Crystal & Symmetry & System & lab value & Method & Remark & Result \\
\hline
monoclinic Bi2SbAsSeTe5 & Pm & two-dimensional (2D) nanosheet, 1 layer & - & PBE+D4 & doubtful & EA 4.5 eV \\
Sn2GeSe6 & P-31m & sheet, 1 layer & - & r²SCAN+D3(BJ) & - & EA 5.4 eV \\
L10 FePt & P4/mmm & (110)-oriented surface, 11.4 Å film & - & DFT-PBEsol & - & magnetic moment 1.6 μB/atom \\
trigonal ordered WSe1.5Te0.5 & P3m1 & H_i^0 center, 24-atom cell, from the pure elements & - & SevenNet-0 (machine-learned potential) & doubtful: it includes the strain energy of another functional's geometry & E_form 1.0 eV \\
3R-MoSe2 & R3m & two-dimensional (2D) nanosheet, 1 layer & - & TPSS & - & EA 3.8 eV \\
rhombohedral ScSbSeTe2 & R3m & two-dimensional (2D) nanosheet, 2 layers & - & PBE+D3(BJ) & doubtful & density of states N(E) averaged over approximately EF ± 0.2 eV 0.207 states/eV per atom \\
monoclinic As2Se3 & P2_1/c & - & formation enthalpy -0.178 eV per atom (at 298 K, by fluorine combustion calorimetry) & DFT (LDA) & doubtful: it includes the strain energy of another functional's geometry & E_f -0.1 eV per atom \\
rock salt RbBr & Fm-3m & - & volume 40.65 Å³/atom (diffraction) & DFT-r2SCAN & - & average volume per atom 42 A^3/atom \\
ScAlIn2O6 & R3 & - & - & DFT-PBEsol & - & Voigt–Reuss–Hill shear modulus 77.14 GPa; Hill-averaged Young's modulus 203.1 GPa; C11 321.2 GPa; C12 164.4 GPa; C13 116.5 GPa; C33 250.8 GPa \\
trigonal Hf2ZrS6 & P-31m & two-dimensional (2D) nanosheet, 1 layer & - & DFT-PBE & - & theoretical minimum direct band gap 1.692 eV \\
galena (PbS) & Fm-3m & (110)-oriented surface, 6.4 Å film & - & PET-MAD-S 1.6 (machine-learned potential) & - & surface energy σ 0.7 J/m² \\
rutile-type VF2 & - & (001)-oriented surface, 8.2 Å film & - & PBE+U & doubtful: it includes the strain energy of another functional's geometry & surface energy σ 1.1 J/m² \\